DFT results

MoCoNiSi3 (R3m) | PET-OMat-S (machine-learned potential) | volume per atom 13.7 A^3/atom
WVS2Te2 (P-6m2, #187), Br substituting for Te, 1 in 8 | r2SCAN+rVV10 | DOS near EF (about ±0.4 eV) 0.337 states/eV per atom | spin polarization near EF -20.12 % | net spin magnetic moment per cell 0.924 μ_B | largest atomic spin magnetic moment 1.255 μ_B
InGa3AlAs5 (Cm) | DFT (PBE) | minimum nearest-neighbour distance 2.480 Å
SiO2 (C2) | PBE0@PBE | calculated largest Eg near the Fermi energy 8.300 eV | calculated occupied-unoccupied gap 8.300 eV [experimental value: SiO2 (quartz, P3121): band gap = 9.0 eV (approximate)]
LiPt3CdZn3 (P-4m2, #115), Na substituting for Li, 1 in 4 | DFT (PBEsol) | a-axis length 3.799 Å | c-axis lattice parameter 8.154 Å | mean distance between the dopant and its 12 nearest neighbours 2.762 Å | volume change per atom 1.205 %
ordered Cs0.5Rb0.5O3Cl (R3m, #160), neutral Cl monovacancy (site 1 of 2), 30-atom cell | HSE06@PBE (remark: doubtful) | calculated largest Eg near the Fermi energy 3.298 eV
ordered Cs0.5Rb0.5H (11-20) surface (R-3m, #166), 11.0 Å film | DFT (PBE) | film thickness t from the outermost nuclear positions 8.910 Å | minimum nearest-neighbour distance 2.883 Å
2H-BaCoO3, neutral O monovacancy, 30-atom cell, from the pure elements | DFT (r2SCAN) | formation energy E_f 2.14 eV
zinc-blende ZnS (F-43m) | DFT (r2SCAN) | a-axis length 5.387 Å [experimental value: a = 5.42 Å (β)]
3R-MoS2 (R3m), sheet, 4 layers | DFT (LDA) (remark: doubtful) | IP 5.40 eV [experimental value: MoS2 (2H monolayer, P63/mmc): ionisation energy = 6.02 eV (monolayer, UPS)]
MgTiO3 (C2/m, #12) | MACE-MPA-0 (machine-learned potential) | ΔEf -3.06 eV per atom [experimental value: MgTiO3 (R-3): formation enthalpy = -1570 kJ/mol (298 K, Kubaschewski's thermochemical tables)]
Ni3InBi (P-6m2), Ga substituting for In, 1 in 6 | TPSS | DOS near EF (about ±0.4 eV) 0.677 states/eV per atom
bcc Fe (Im-3m), Li substituting for Fe, 3.12% Li | DFT (PBEsol) | DOS near EF (about ±0.4 eV) 0.964 states/eV per atom | spin polarization near EF 26.06 % | net spin magnetic moment per cell 66.47 μ_B | largest atomic spin magnetic moment 2.215 μ_B
Ca2PbO4 (Pbam, #55), neutral Pb monovacancy, 28-atom cell | hybrid DFT (HSE06) | calculated occupied-unoccupied gap 0.980 eV | net spin magnetic moment per cell 4 μ_B | largest atomic spin magnetic moment 0.723 μ_B
Mo4SSe7 (Cm), neutral Mo vacancy (site 4 of 4), 24-atom cell | HSE03 (remark: doubtful: the step to a band edge, which was taken from another method's bands, may not hold here) | calculated occupied-unoccupied gap 0.000 eV
TaVO5 (001) surface (P21/m, #11), 12.4 Å film | MS2 | EA 5.24 eV
alpha-Si3N4, C substituting for N (site 2 of 4), 1 in 16 | hybrid DFT (HSE06) (remark: doubtful) | net spin magnetic moment per cell 0.000 μ_B | largest atomic spin magnetic moment 0.000 μ_B
ordered W0.75Mo0.25Si2 (P2/m, #10) | AM05 | DOS near EF (about ±0.4 eV) 0.120 states/eV per atom
NbRu2Al (Fm-3m, #225) | DFT (r2SCAN) | DOS near EF (about ±0.4 eV) 0.070 states/eV per atom
ordered PbS0.4Se0.4Te0.2 (11-20) surface (R-3m, #166), 8.6 Å film | LAK (remark: doubtful: it includes the strain energy of another functional's geometry) | specific surface energy 0.21 J/m^2
TaW3Si8 (Fmmm, #69) | DFT (PBE) | a-axis length 6.479 Å | lattice parameter b 6.487 Å | c-axis lattice parameter 15.90 Å
CdZnSnO4 (Imma) | SevenNet-0 (machine-learned potential) | volume per atom 13.4 A^3/atom
PtNiS2 (R3m, #160), free-standing 2D crystal, 2 layers | LDA (VWN) | DOS near EF (about ±0.2 eV) 0.589 states/eV per atom
TaTe2 (P63/mmc, #194), free-standing 2D crystal, 2 layers | optB88-vdW (remark: doubtful) | E_vac − EF 4.48 eV